Task: estimate the PBE result for tetragonal AGS.
Answer: average volume per atom 22 Å³ per atom
In experiments on it, the volume is 21.15 Å³/atom (diffraction).

Task: estimate the GFN1-xTB (tight binding) result for ordered Hf0.25Ti0.75O2 in Immm (+3.6% equibiaxial strain in (001)).
Answer: average volume per atom 10 Å³ per atom

Q: What does PBE give for ordered Mg0.5Cd0.5GeO2 in Pm?
A: The average volume per atom is 18 Å³ per atom.

Task: estimate the PET-MAD-S 1.6 (machine-learned potential) result for ordered In0.6Ga0.4P in I-4m2 (+1.2% axial strain in the [100] direction).
Answer: average volume per atom 24 Å³ per atom

Task: estimate the PBEsol result for BaPbZr2O6 in I4mm (+0.5% uniaxial strain along [100]).
Answer: average volume per atom 15 Å³ per atom

Q: What does PBE give for Al3Ni9C in P4/mmm (-1.2% equibiaxial strain in (001))?
A: The average volume per atom is 11 Å³ per atom.

Task: estimate the PET-OMAD-S (machine-learned potential) result for In5Y3N8 in Cmm2 (-2.4% equibiaxial strain in (001)).
Answer: average volume per atom 13 Å³ per atom

Q: What does PBEsol give for HgCr2S4 in Fd-3m?
A: The average volume per atom is 19 Å³ per atom.

Q: What does PBE give for ordered PbS0.5Se0.25Te0.25 in P2/m?
A: The average volume per atom is 30 Å³ per atom.

Q: What does PBEsol give for IrGe in Pnma (-0.5% equibiaxial strain in (001))?
A: The average volume per atom is 15 Å³ per atom.
In experiments on unstrained IrGe (Pnma), the volume is 15.37 Å³/atom (diffraction).

Q: What does PBE+U give for CsLi3Fe4F12 in Pm?
A: The average volume per atom is 13 Å³ per atom.

Q: What does LDA give for B20 nickel monosilicide (+1.6% equibiaxial strain in (001))?
A: The average volume per atom is 11 Å³ per atom.
Experimentally, unstrained NiSi (Pnma) has a volume of 12.10 Å³/atom (diffraction).

Q: What does PBEsol give for SnNiCe in P6_3/mmc (at a pressure of 1.5 GPa)?
A: The average volume per atom is 21 Å³ per atom.
Experiment gives SnNiCe (Pnma) at ambient pressure a volume of 21.77 Å³/atom (diffraction).

Q: What does rSCAN give for ordered Sn0.5Ge0.5 in Pmma?
A: The average volume per atom is 29 Å³ per atom.

Task: estimate the SevenNet-0 (machine-learned potential) result for ordered Sn0.5Ge0.25Si0.25O2 in Cmm2 (-3.6% equibiaxial strain in (010)).
Answer: average volume per atom 10 Å³ per atom

Q: What does MACE-MPA-0 (machine-learned potential) give for ordered Ba0.5Ca0.5CuO2 in Amm2?
A: The average volume per atom is 15 Å³ per atom.

Q: What does PET-OMAD-S (machine-learned potential) give for ordered In0.5Sc0.5N in P-4m2?
A: The average volume per atom is 15 Å³ per atom.

Q: What does MACE-MPA-0 (machine-learned potential) give for Zn3N2O8 in P2_1/c?
A: The average volume per atom is 10 Å³ per atom.

Q: What does PET-OMat-S (machine-learned potential) give for ordered Li2Mg0.5Zn0.5Si0.5Ge0.5O4 in Pm (at a pressure of 3 GPa)?
A: The average volume per atom is 10 Å³ per atom.

Task: estimate the r2SCAN result for TiAl in P-6m2 (at 12 GPa).
Answer: average volume per atom 15 Å³ per atom

Task: estimate the PBEsol+D3(BJ) result for ordered In0.5Ga0.5P in P3m1.
Answer: average volume per atom 22 Å³ per atom

Task: estimate the rigid-ion Morse (force field) result for ordered Sn0.5Si0.5O2 in Cmmm (-3% equibiaxial strain in (001)).
Answer: average volume per atom 10 Å³ per atom

Q: What does PBE give for Mo2Al3 in Fmmm?
A: The average volume per atom is 16 Å³ per atom.

Q: What does PBEsol give for MgZnSSe in P3m1 (-1.2% biaxial strain in the (0001) plane)?
A: The average volume per atom is 22 Å³ per atom.

Task: estimate the r2SCAN+D3(BJ) result for PtTaSe4 in P2/m.
Answer: average volume per atom 23 Å³ per atom

Q: What does PBE+D3(BJ) give for Cu in Fm-3m?
A: The average volume per atom is 11 Å³ per atom.
Experimentally, it has a volume of 11.50 Å³/atom (diffraction).

Task: estimate the PBEsol result for TiGeSiO6 in P2 (-1% uniaxial strain along [010]).
Answer: average volume per atom 17 Å³ per atom

Q: What does AM05 give for ScAlBN3 in P3m1?
A: The average volume per atom is 10 Å³ per atom.

Q: What does PBE give for InCuAu2 in P4/mmm (+3% equibiaxial strain in (001))?
A: The average volume per atom is 18 Å³ per atom.

Q: What does PET-OMat-S (machine-learned potential) give for Co5CuS8 in F-43m?
A: The average volume per atom is 15 Å³ per atom.

Task: estimate the PET-OMAD-S+D3(BJ) (machine-learned potential) result for AlIn2B3N6 in P-6.
Answer: average volume per atom 12 Å³ per atom

Task: estimate the revTPSS result for MgGeN2 (magnesium germanium nitride) in P2_1/c (-1% equibiaxial strain in (010)).
Answer: average volume per atom 12 Å³ per atom